Simulation summary

| Formula | Symmetry | Case | Theory | Bulk modulus K [GPa] | measured |
|---|---|---|---|---|---|
| Al3As2Sb | C2221 | - | SevenNet-l3i5 (machine-learned potential) | 60 | - |
| Cd4Be3SeTe6 | R3m | - | PET-MAD-S 1.6 (machine-learned potential) | 45 | - |
| rhombohedral Al₂Cu₅Ni | R-3m, no. 166 | - | PET-OMat-S (machine-learned potential) | 141 | - |
| BiRuO3 | R3c | - | PET-OMat-S (machine-learned potential) | 144 | - |
| CrSi2 | P6422 | - | PET-OMat-S (machine-learned potential) | 198 | bulk modulus = 172 GPa (single crystal) |
| cubic perovskite MoO₃Pb | Pm-3m, no. 221 | - | PBE | 186 | - |
| cubic AlCs₂F₆Na | Fm-3m, no. 225 | - | LDA | 55 | - |
| Pt7Cu | Fm-3m | - | GFN1-xTB (tight binding) | 174 | - |
| orthorhombic As₂CdLaLi | Pmmm, no. 47 | lattice parameters set to LiLaCdP₂ values | PBEsol | 98 | - |
| B2 CoTi | Pm-3m, no. 221 | - | EAM (force field) | 129 | bulk modulus = 154 GPa |
| rhombohedral Ga₃LuO₆ | R3, no. 146 | - | MACE-MPA-0 (machine-learned potential) | 175 | - |
| cubic O₃PbSn | Pm-3m, no. 221 | lattice parameters set to PbTiO₃ values | PET-OMat-S (machine-learned potential) | 245 | - |
| Cd8S2Se3Te3 | Pm | - | Stillinger-Weber (force field) | 50 | - |
| Cd2ZnTe3 | P3m1 | - | r2SCAN | 43 | - |
| monoclinic ordered InP₀.₇₅As₀.₂₅ | Pm, no. 6 | - | GFN1-xTB (tight binding) | 64 | - |
| orthorhombic Co₅Fe₆Ni | Pmmm, no. 47 | - | EAM (force field) | 177 | - |
| matlockite-type ClOY | - | lattice parameters set to PrOCl values | PBEsol | 31 | - |
| rock-salt HfC | Fm-3m | - | PBE | 241 | bulk modulus = 241 GPa (298 K) |
| MgZn5O6 | Cm | - | PBE | 127 | - |
| tetragonal ordered AlAs₀.₅Sb₀.₅ | P4/mmm, no. 123 | - | PBEsol | 76 | - |
| orthorhombic Ag₂CuMg₃Y₃ | Amm2, no. 38 | - | PET-OMAD-S (machine-learned potential) | 54 | - |
| β-tin Si | I4₁/amd, no. 141 | - | AM05 | 116 | Si (diamond, Fd-3m): bulk modulus = 98 GPa |
| Ba2BiVO6 | Pm | - | MACE-MPA-0 (machine-learned potential) | 56 | - |
| PtNiCu2 | R-3m | - | MACE-MPA-0 (machine-learned potential) | 169 | - |